Computed values

When cubic Pd5Hf in F-43m (pressurized to 10 GPa) is calculated with DFT-PBE, the volume is 15.6 Å³/atom. We ran DFT (LDA) on trigonal PbSiGe2 in P3m1 (-2.25% uniaxial deformation along [0001], cell otherwise fixed) and found that its density of states within about 0.2 eV of the Fermi level is 0.117 states/eV per atom. When monoclinic CoCs3O3 in P21/c is calculated with PBE+U, the largest spin moment on one atom is 2.900 μB. When trigonal VTa3Se8 in P3m1 is calculated with MACE-MPA-0 (machine-learned potential) (remark: doubtful: it includes the strain energy of another functional's geometry), the formation energy is -0.77 eV/atom. We ran DFT (LDA) on β-GaSe in P63/mmc (remark: without LO-TO splitting) and found that its highest zone-center phonon is 313 cm-1. As measured, GaSe (P63/mmc) has a highest zone-centre phonon of 306.4 cm⁻¹ (hexagonal layered (beta), single crystal, Raman scattering). We ran PET-OMat-S (machine-learned potential) on LaFeO3 in Pnma and found that its volume is 12.6 Å³/atom. In the lab, it shows a volume of 12.11 Å³/atom (diffraction). When Ga4As3Sb in Cm is calculated with DFT-PBEsol, the density is 5.384 g/cm³, the mean distance to the nearest neighbour is 2.469 Å, the lattice constant a is 13.54 Å, the lattice constant b is 4.087 Å, the lattice constant c is 7.081 Å and the β of the conventional cell is 100.1 °. We ran DFT (r2SCAN) on AlGaN2 in P4/mmm and found that its elastic constant C33 is 409.6 GPa, its elastic constant C44 is 277.0 GPa, its Poisson's ratio (Hill average) is 0.203, its longitudinal speed of sound in a polycrystal is 9.410 km/s, its transverse speed of sound in a polycrystal is 5.742 km/s and its elastic Debye temperature is 913.3 K. We ran MACE-MPA-0 (machine-learned potential) on trigonal MoWTaC3 in P3m1 and found that its lowest optical phonon at the zone centre (negative if imaginary) is -56.58 cm⁻¹. When orthorhombic CdLaLiP2 in Pmmm is calculated with MACE-MPA-0 (machine-learned potential), the bulk modulus is 62 GPa. We ran PBE+U on orthorhombic PtGd3Ge2 in Pnma and found that its volume is 24.4 Å³/atom. We ran DFT-PBEsol on monoclinic Sn5Ge in Cm (+1.2% (010) biaxial strain) and found that its lattice constant a is 23.76 Å, its lattice constant b is 4.592 Å, its lattice constant c is 7.786 Å, its density is 5.549 g/cm³, its mean distance to the nearest neighbour is 2.739 Å and its shortest distance from Ge to its first shell of neighbours is 2.673 Å. We ran PW91 on orthorhombic Al8YCa in Cmmm (uniaxial strain ε = +2.4% along [010]) and found that its density of states within about 0.2 eV of the Fermi level is 0.491 states/eV per atom. When rhombohedral AlIn3O6 in R3 is calculated with SevenNet-l3i5 (machine-learned potential), the lowest optical phonon at the zone centre (negative if imaginary) is 129.7 cm⁻¹. We ran DFT-PBEsol on orthorhombic CsO in Immm (-1% (100) biaxial strain) and found that its lattice constant a is 4.330 Å, its lattice constant b is 6.294 Å, its lattice constant c is 7.371 Å, its density is 4.924 g/cm³, its mean distance to the nearest neighbour is 2.206 Å and its shortest distance from Cs to its first shell of neighbours is 2.920 Å. When CsO (Immm) is measured, a = 4.322 Å (experimental cell quoted beside DFT, on the paper's own axes). When unstrained CsO (orthorhombic, Immm) is measured, the density is 4.7 g/cm³. We ran DFT (LDA) on rhombohedral GeIn2S2Te2 in R3m (pressurized to 1.5 GPa) and found that its density of states within about 0.2 eV of the Fermi level is 0.417 states/eV per atom. When GaAlAs2 in P4/mmm is calculated with DFT (LDA), the bulk modulus is 85 GPa. When tetragonal SnPbSeTe in P4/mmm (+3% uniaxial deformation along [100], cell otherwise fixed) is calculated with DFT-PBE, the mean distance to the nearest neighbour is 3.157 Å, the shortest distance from Pb to its first shell of neighbours is 3.157 Å and the longest distance from Pb to its first shell of neighbours is 3.210 Å. We ran DFT-PBE on hexagonal TaHfN2 in P-6m2 (uniaxial strain ε = +1% along [0001]) and found that its density of states within about 0.2 eV of the Fermi level is 0.309 states/eV per atom, its mean Fermi velocity is 4.993 10⁵ m/s, its energy relative to the unstrained cell is 1.663 meV/atom and its uniaxial stress, positive in tension is 5.269 GPa. We ran DFT (r2SCAN) on orthorhombic MoNa2O4 in Cmcm and found that its hole mass (harmonic mean over directions) is 2.143 m_e. When tetragonal TiSnBa2O6 in P4/mmm (pressurized to 8 GPa) is calculated with DFT-PBE, the volume is 13.2 Å³/atom. When hexagonal HgNaSb in P63/mmc is calculated with DFT-PBE, the density is 6.282 g/cm³, the mean distance to the nearest neighbour is 3.060 Å, the lattice constant a is 4.844 Å, the lattice constant c is 8.985 Å and the mean distance from the Na site to its 12 nearest neighbours is 3.587 Å. We ran DFT-PBEsol on orthorhombic CrAsO4 in Cmcm (remark: not the ground state) and found that its formation energy is -1.53 eV/atom. Measurements on CrAsO4 (phase not stated) find a formation enthalpy of -1062.1 kJ/mol, or -1.8347 eV/atom (298.15 K). When rhombohedral Ca2Si3C in R32 (uniaxial strain ε = -2.4% along [1-100]) is calculated with DFT-PBE, the density of states within about 0.4 eV of the Fermi level is 0.289 states/eV per atom, the energy relative to the unstrained cell is 2.783 meV/atom and the uniaxial stress, positive in tension is -2.066 GPa.